First-principles data

optB86b-vdW gives MnP-type iridium monosilicide (Pnma) a mean atomic volume of 14.3 A^3/atom. When it is measured, the volume is 13.99 Å³/atom (diffraction).
HSE gives ceria (CeO2) (Fm-3m) a K_0 of 208 GPa. In the lab, it shows a bulk modulus of 195 GPa (cubic fluorite, single crystal, high-pressure single-crystal XRD).